Computed values

[HSE06] CdTe (Pmmn), (100) surface, 11.5 Å film: electron affinity = 3.79 eV [experiment: CdTe (F-43m): electron affinity 4.28 eV]
[PET-OMAD-S (machine-learned potential)] Ca2ZnNBi (P4/mmm): volume = 19.9 Å³ per atom
[r²SCAN+D3(BJ)] ordered Hf₀.₇₅Ti₀.₂₅Se₂ (P-3m1, No. 164): density = 6.923 g/cm³, mean distance to the nearest neighbour = 2.613 Å, lattice constant a = 7.398 Å, lattice constant c = 6.149 Å, mean distance from Hf to its 6 nearest neighbours = 2.653 Å, mean distance from Ti to its 6 nearest neighbours = 2.584 Å
[HSE06] Al₁₀As₈BiP (P-4, No. 81): volume = 23.4 Å³ per atom
[r²SCAN-L] monoclinic ZrO₂, ruthenium on the zirconium site (Ru_Zr), 1 in 8: net spin moment of the cell = 2 μB, largest spin moment on one atom = 1.486 μB
[PBEsol] Mg2ZnO3 (Cmc21), (100) surface, 9.8 Å film: electron affinity = 2.99 eV
[r2SCAN] Zr₅VRu₄ (110) (P4/mmm, No. 123), 4.6 Å film (remark: not the ground state; doubtful): work function = 3.87 eV
[PBEsol+DMFT] CrNi₇ (Fm-3m, No. 225): largest lasting moment of a d shell in the paramagnet = 3.046 μB, largest instantaneous moment of a d shell = 3.434 μB
[LAK] WSiGe (Cmmm, No. 65): computed band gap = 0.00 eV
[PBEsol] Ag₂Au₃Sn (C2, No. 5): volume = 17.7 Å³ per atom
[r2SCAN] Sn2Se3 (R-3c), (10-11) surface, 8.7 Å film: mean distance to the nearest neighbour = 2.647 Å, distance between the film's outermost nuclei = 7.862 Å, shortest distance between two atoms = 2.555 Å
[r2SCAN] MgSe (P3₁21, No. 152): volume = 20.4 Å³ per atom
[r2SCAN] ScPtAg (P4/nmm): energy of formation = -0.77 eV per atom
[HSE06] ZrRhPdAu (Pmmm): density of states within about 0.4 eV of the Fermi level = 0.222 states/eV per atom
[PBEsol] LaScO3 (P21/m), neutral Sc-on-La antisite, 30-atom cell: computed widest gap near the Fermi level = 3.725 eV, computed gap between filled and empty levels = 3.725 eV [experiment: undoped LaScO3 (Pnma): band gap 6.0 eV (onset of optical conductivity)]
[PBEsol] Ba₂Rh (P-3m1, No. 164), neutral vacant barium site (Va_Ba) (site 1 of 3), 36-atom cell, Ba-rich: defect formation energy = 2.80 eV
[v2-sregTM] 6R-TaSe₂ (R3m, No. 160), phosphorus on the selenium site (P_Se) (site 4 of 4), 25% P: density of states within about 0.4 eV of the Fermi level = 0.410 states/eV per atom
[HSE06+D3(BJ)] ordered TaW₀.₅Mo₀.₅S₄ (P-6m2, No. 187), niobium on the tungsten site (Nb_W), 1 in 4 (remark: doubtful: it includes the strain energy of another functional's geometry): substitution energy = -0.88 eV
[HISS] BaV₂F₆ (11-20) (P-31m, No. 162), 8.3 Å film (remark: not the ground state): net moment = 0.67 μB per atom
[r2SCAN] Ga₂Te₅ (I4/m, No. 87), molybdenum on the gallium site (Mo_Ga), 1 in 8: lattice constant a = 8.128 Å, lattice constant c = 6.983 Å, mean distance from the doped site to its 4 nearest neighbours = 2.636 Å, change in volume per atom = 0.451 %
[PBEsol] Sr₂FeNbO₆ (010) (P2₁/c, No. 14), 11.1 Å film (remark: not the ground state): electron affinity = 4.60 eV
[HSE06+D3(BJ)] ordered TaSe₁.₇₅S₀.₂₅ (Cm, No. 8): density of states within about 0.4 eV of the Fermi level = 0.382 states/eV per atom, energy of mixing from TaS2 and TaSe2 in the R-3m structure = 0.959 meV/atom
[AM05] Pd₃AgCu₂Au₂In₄ (P3m1, No. 156) (remark: doubtful: it includes the strain energy of another functional's geometry): energy of mixing from Pd3AgCu4In4 and Pd3AgAu4In4 in the P3m1 structure = -7.783 meV/atom
[mTASK] YMn₃Ga₄O₁₂ (Im-3, No. 204) (remark: not the ground state): largest spin moment on one atom = 3.968 μB
[r2SCAN] Be₁₂W (I4/mmm, No. 139), neutral hydrogen interstitial (Hᵢ), 52-atom cell: density of states within about 0.4 eV of the Fermi level = 0.153 states/eV per atom
[r²SCAN+SOC] Sr2AuCu3As4 (P-4m2): density of states within about 0.4 eV of the Fermi level = 0.335 states/eV per atom
[PET-OMat-S (machine-learned potential)] Hf₄RhPd (Cmmm, No. 65): energy of formation = -0.57 eV per atom
[PET-OMat-S (machine-learned potential)] LiCuIn₄P₂S₄ (Pmn2₁, No. 31): volume = 23.7 Å³ per atom
[mBEEF] Sc2HfNiCu2Al3 (Amm2), (010) surface, 17.9 Å film: work function = 3.62 eV
[PBEsol] ordered Cd₀.₅Hg₀.₅S₀.₅Se₀.₅ (P3m1, No. 156): shear modulus (Hill average) = 14.96 GPa, Young's modulus (Hill average) = 41.17 GPa, elastic constant C11 = 76.52 GPa, elastic constant C12 = 48.14 GPa, elastic constant C13 = 40.75 GPa, elastic constant C33 = 87.28 GPa
[LDA] Zr₆GaO (R-3, No. 148): computed band gap = 0.00 eV
[HSE06] Heusler ScPd₂Sn (110), 11.5 Å film (remark: doubtful: it includes the strain energy of another functional's geometry): surface energy = 1.23 J/m²